Computed values

(100)-oriented ordered SrSe0.8Te0.2 surface (I4/m), 19.9 Å thin film / r²SCAN / γ_surf: 0.5 J/m²
CsKZnSn (Amm2), neutral Cs vacancy, 32-atom cell / GGA-PBEsol (remark: doubtful: the moment doesn't fit the electron count, so bands are partly filled on this k-mesh) / total magnetization of the cell: 0.748 μB / largest on-site spin moment: 0.034 μB
TiIr3 (P63/mmc) / GGA-PBEsol / average volume per atom: 14 Å³/atom [observed: TiIr3 (Pm-3m): volume 14.36 Å³/atom (diffraction)]
ScPdGa (Pnma) / r²SCAN / DOS near EF (about ±0.4 eV): 0.480 states/eV per atom
K6H4ClF (C2/m) / r²SCAN / average volume per atom: 23 Å³/atom
(10-10)-oriented BaRh2In surface (P6_3/mmc), 8.0 Å thin film / HISS / calculated E_gap: 0.0 eV
MgY4In3 (I4/mmm), (100) surface, 5.2 Å film / N12 / DOS near EF (about ±0.2 eV): 1.462 states/eV per atom
(11-20)-oriented PtCoGe surface (P3m1), 6.1 Å thin film / BEEF-vdW / net magnetization: 0.5 μ_B/atom
Cr5MnRh6 (Cmmm) / r²SCAN (remark: not the ground state) / DOS near EF (about ±0.4 eV): 1.072 states/eV per atom / degree of spin polarisation around EF: 24.91 % / largest on-site spin moment: 3.452 μB
Nb4AlB (P4/mcc), neutral N at an interstitial site (N_i), 24-atom host supercell, chemical potentials taken from the elemental phases / r²SCAN / formation enthalpy: -0.9 eV
stannite-type Cu2ZnGeTe4, Co atom occupying a Zn lattice site (Co_Zn), 1 in every 4 substituted / GGA-PBEsol (remark: doubtful: two programs disagree under PBEsol) / substitution energy E_sub: 1.2 eV
wolframite indium niobate, As atom occupying a Nb lattice site (As_Nb), 1 in every 4 substituted / AM05 (remark: doubtful: it includes the strain energy of another functional's geometry) / substitution energy E_sub: 5.4 eV
(010)-oriented TiFeSi surface (Pnma), 9.7 Å thin film / DFT-LDA (remark: doubtful) / work function φ: 4.9 eV
Ti2PSe2 (R-3m), 2D sheet, layer number N = 1 / HSE06+D3(BJ) / work function φ: 5.3 eV
(010)-oriented ThTlTe2Br surface (P2_1/m), 8.9 Å thin film / N12-SX / calculated E_gap: 2.3 eV
MoAl (Fd-3m), Zn substituting for Al, 1 in 16 / r2SCAN+SOC / DOS near EF (about ±0.4 eV): 0.370 states/eV per atom